Experiment gives NbN (Fm-3m) a shear modulus of 165 GPa (Voigt average of elastic constants measured by neutron scattering), a Young's modulus of 360 GPa (cubic, 298 K), a Poisson's ratio of 0.26 (sound velocity), a C11 of 608 GPa (295 K, neutron scattering) and a C12 of 134 GPa (295 K, neutron scattering). We ran vdW-DF2 on NbN (niobium nitride) (Fm3̄m) and found that its G_iso is 98.8 GPa, its isotropic Young's modulus is 263 GPa, its ν_iso is 0.331, its stiffness matrix element C11 is 540 GPa, its stiffness matrix element C12 is 121 GPa and its stiffness matrix element C13 is 121 GPa.

When LiCrGe2O6 (P21/c) is calculated with r²SCAN+U, the G_iso is 64.1 GPa, the isotropic Young's modulus is 161 GPa, the ν_iso is 0.256, the stiffness matrix element C11 is 203 GPa, the stiffness matrix element C12 is 85.2 GPa and the stiffness matrix element C13 is 69.5 GPa.

In the lab, FeSe2 (Pnnm) shows a bulk modulus of 114.1 GPa (marcasite-type orthorhombic, single crystal, 300 K, single-crystal X-ray microdiffraction in diamond anvil cell). We ran RPA on marcasite-type FeSe₂ (Pnnm) (at the r²SCAN equilibrium geometry) and found that its bulk elastic modulus is 124 GPa.

When CsCl-type ErAu is calculated with RPBE, the ΔEf is -0.88 eV/atom.

We ran LC-ωPBE on skutterudite IrSb₃ (at the r²SCAN equilibrium geometry) and found that its computed bandgap energy is 4.70 eV.

Experiment gives OsP2 (Pnnm) a = 5.084, b = 5.874, c = 2.904 Å (single crystal, 120 K, single-crystal X-ray diffraction, on the paper's own axes). When marcasite-type OsP₂ (Pnnm) is calculated with r²SCANh, the length of lattice vector a is 5.090 Å, the unit cell dimension b is 5.896 Å and the lattice parameter c is 2.928 Å.

We ran revTPSS on CdCl₂ (cadmium chloride) (R3̄m) (remark: it relaxed far from the starting structure; without LO-TO splitting) and found that its maximum zone-center phonon frequency (no LO-TO splitting) is 214 cm^-1.

In experiments on SrCO3 (Pnma), the volume is 12.76 Å³/atom (diffraction). We ran optB86b-vdW on strontianite (SrCO3) (Pnma) and found that its mean atomic volume is 12.8 Å3/atom.

Experimentally, K3SmAs2S8 (C2/c) has a band gap of 2.2 eV (UV/vis/NIR spectroscopy). When K₃SmAs₂S₈ (C2/c) (structure relaxed with r2SCAN+rVV10) is calculated with DD-RSH-CAM (remark: 4f levels left out), the computed smallest direct gap is 3.97 eV.

When Sr₂YTaO₆ (strontium yttrium tantalum oxide) (P2₁/c) is calculated with revPBE+D3 (remark: of the electrons alone, at long wavelengths), the n is 2.08 and the double refraction is 0.0119.

When AlB2-type ScB₂ is calculated with RPBE, the stiffness matrix element C33 is 359 GPa, the stiffness matrix element C44 is 174 GPa and the stiffness matrix element C66 is 216 GPa.

When β-FeSe (P4/nmm) is calculated with BEEF-vdW, the computed smallest direct gap is 0.11 eV.

When Mn2ZnAs2 (P-3m1) is calculated with revTPSS, the μ_spin(Mn) is 2.51 μ_B.

In the lab, TiCoSb (F-43m) shows a longitudinal speed of sound of 5.691 km/s (half-Heusler, ceramic), a transverse speed of sound of 3.23 km/s (half-Heusler, ceramic) and a Debye temperature of 416 K (polycrystal, from elastic constants, from speeds of sound). We ran AM05 on half-Heusler TiCoSb (F4̄3m) and found that its longitudinal acoustic velocity (vL) is 5.88 km s⁻¹, its shear wave velocity is 3.27 km s⁻¹ and its Debye temperature TD is 427 K.

As measured, EuS (Fm-3m) has a zone-centre TO phonon of 178 cm⁻¹ (300 K). We ran r2SCAN on rock-salt EuS (Fm-3m) (remark: without LO-TO splitting) and found that its maximum zone-center phonon frequency (no LO-TO splitting) is 196 cm^-1.

When mullite-type PbAlO(BO₃) is calculated with r²SCAN0, the stiffness matrix element C33 is 157 GPa, the stiffness matrix element C44 is 98.4 GPa and the stiffness matrix element C66 is 67.3 GPa.

In experiments on NaSc(SeO3)2 (Pnma), the volume is 14.24 Å³/atom (298 K, diffraction). When NaSc(SeO₃)₂ (Pnma) is calculated with vdW-DF3-opt2, the mean atomic volume is 14.2 Å3/atom.

In experiments on Cs3Sb2I9 (P-3m1), a = 8.46, c = 10.398 Å (diffraction). We ran r²SCAN+D3 on 2D layered perovskite Cs₃Sb₂I₉ and found that its length of lattice vector a is 8.436 Å and its lattice parameter c is 10.409 Å.

In the lab, SrMoO4 (I41/a) shows a static permittivity of 9.49 (ceramic, microwave frequency). When scheelite-type SrMoO4 (I41/a) is calculated with r2SCAN, the static εr is 9.2.

In experiments on BaF2 (Fm-3m), the zone-centre TO phonon is 184 cm⁻¹ (fluorite, F1u mode, infrared). When frankdicksonite (BaF₂) is calculated with vdW-DF2, the TO(Γ) frequency is 178 cm^-1.

In experiments on LuPd3 (Pm-3m), a = 4.029 Å (diffraction). We ran optB86b-vdW on the Lu-Pd compound LuPd₃ (Pm3̄m) and found that its length of lattice vector a is 4.048 Å.

When Na₂Zn₃(SeO₃)₄ (C2/c) is calculated with rVV10, the computed bandgap energy is 3.40 eV.

When Ca₂CuO₃ (calcium copper oxide) (Immm) is calculated with vdW-DF3-opt2, Reuss's bound, as under hydrostatic pressure, the bulk elastic modulus is 116 GPa.

In experiments on OsS2 (Pa-3), the volume is 14.79 Å³/atom (diffraction). We ran BEEF-vdW on pyrite-type OsS₂ and found that its mean atomic volume is 15.3 Å3/atom.

We ran SCAN on rock salt YbS (Fm3̄m) and found that its stiffness matrix element C33 is 191 GPa, its stiffness matrix element C44 is 40.6 GPa and its stiffness matrix element C66 is 40.6 GPa.

Experimentally, Ba3Dy2P4S16 (Pbcn) has a = 19.112, b = 10.265, c = 12.602 Å (293 K, diffraction, on the paper's own axes). We ran r²SCAN+D3 on Ba₃Dy₂P₄S₁₆ (Pbcn) and found that its length of lattice vector a is 19.087 Å, its unit cell dimension b is 10.240 Å and its lattice parameter c is 12.593 Å.

As measured, Al2O3 (R-3c) has a bulk modulus of 250 GPa (corundum). We ran RPBE on alpha-Al₂O₃ (R3̄c) and found that its bulk elastic modulus is 219 GPa.

As measured, Ba2MgWO6 (Fm-3m) has a volume of 13.32 Å³/atom (diffraction). We ran optB86b-vdW on double perovskite Ba₂MgWO₆ and found that its mean atomic volume is 13.3 Å3/atom.

Experimentally, BaI2 (Pnma) has a formation enthalpy of -602 kJ/mol (298 K). We ran PBE on orthorhombic BaI2 (Pnma) and found that its ΔEf is -1.81 eV/atom.

As measured, ZrCr2 (Fd-3m) has a bulk modulus of 162 GPa (C15). When C15 ZrCr₂ is calculated with B3LYP, the bulk elastic modulus is 84 GPa.

We ran revPBE+D3 on antiferroelectric KCN and found that its mean atomic volume is 23.3 Å3/atom.

When sillenite-type Bi₁₂SiO₂₀ is calculated with PBEsol, the ΔEf is -1.42 eV/atom.